tetragonal sodium tetrathioantimonate [P-42_1c] by DFT-r2SCAN (remark: the highest polar mode's) → frequency of the q = 0 transverse optical mode 392 cm⁻¹
BaMn2As2 (barium manganese arsenide) [I4/mmm] by PBE0 → ΔEf -1.01 eV per atom
Ta4AlC3 MAX phase by revPBE → V/N 13.0 Å³ per atom [observed: volume 12.64 Å³/atom (293 K, diffraction)]
α-AgGaO2 [R-3m] by r²SCANh → ΔEf -1.43 eV per atom
spinel CdIn2O4 [Fd-3m] by B3LYP → ΔEf -1.57 eV per atom
CaCu5-type lanthanum pentanickel by rev-vdW-DF2 → K0 144 GPa [observed: bulk modulus 127 GPa (hexagonal)]
Tl2CdSnSe4 [I-42m] by BLYP → a-axis lattice constant 8.618 Å, cell parameter along the c axis 7.196 Å [observed: a = 8.049, c = 6.857 Å (polycrystal, powder X-ray diffraction)]
cubic trisilver phosphate by revTPSS → V/N 13.6 Å³ per atom [observed: volume 13.68 Å³/atom (diffraction)]
chalcopyrite copper thiogallate [I-42d] by BEEF-vdW, under hydrostatic pressure → K0 68 GPa [observed: bulk modulus 97 GPa]
Re2C [P63/mmc] by vdW-DF3-opt2 → K0 414 GPa [observed: bulk modulus 375 GPa (single crystal, single-crystal XRD under compression)]
weissbergite (thallium antimony disulfide) [P-1], at the r2SCAN+rVV10 geometry by G0W0 from PBE → calculated direct gap Eg^dir 2.03 eV [observed: smallest direct gap 1.69 eV (300 K, reflectivity)]
HoMnO3 (holmium manganite) [P6_3cm] by PBE+U → ΔEf -2.98 eV per atom
Cs2Sb [Pnma], on the r2SCAN+rVV10 structure by LC-ωPBE → calculated E_gap 5.00 eV
Sr2CdGe2OS6 [P-42_1m] by revPBE+D3 → V/N 23.6 Å³ per atom
YbAgGe [P-62m] by PBE0 → Yb spin moment 0.00 μ_B [observed: ordered moment 1.62 μB (for Yb, neutron diffraction)]
SrBi2Nb2O9 [Cmc21] by HSE06+D3 → V/N 13.3 Å³ per atom [observed: volume 13.53 Å³/atom (diffraction)]
cubic GaMo4S8 by PBE+D3 → Mo spin moment 0.15 μ_B
Cs2ZnGe3Se8 [P2_12_12_1] by DFT-PBEsol → a-axis lattice constant 7.550 Å, unit cell dimension b 12.633 Å, cell parameter along the c axis 17.544 Å [observed: a = 7.576, b = 12.619, c = 17.654 Å (293 K, diffraction, on the paper's own axes)]
scacchite (MnCl2) [R-3m] by vdW-DF-cx (remark: in its own antiferromagnetic order) → magnetic moment per atom 0.00 μB/atom
Cs2TeI6 [Fm-3m] by SCAN → V/N 46.0 Å³ per atom
CeRhAs [Pnma] by DFT-PBE → Ce spin moment 0.00 μ_B
beta-Ti3Au [Pm-3n] by DFT (LDA) → a-axis lattice constant 4.989 Å [observed: a = 5.094 Å (A15)]
γ-dinickel orthosilicate by r²SCANh → K0 232 GPa [observed: bulk modulus 216 GPa (γ (spinel), adiabatic, ultrasonic)]
PbFeO(BO3) [Pnma] by vdW-DF-cx (remark: in its own antiferromagnetic order) → magnetic moment per atom 0.00 μB/atom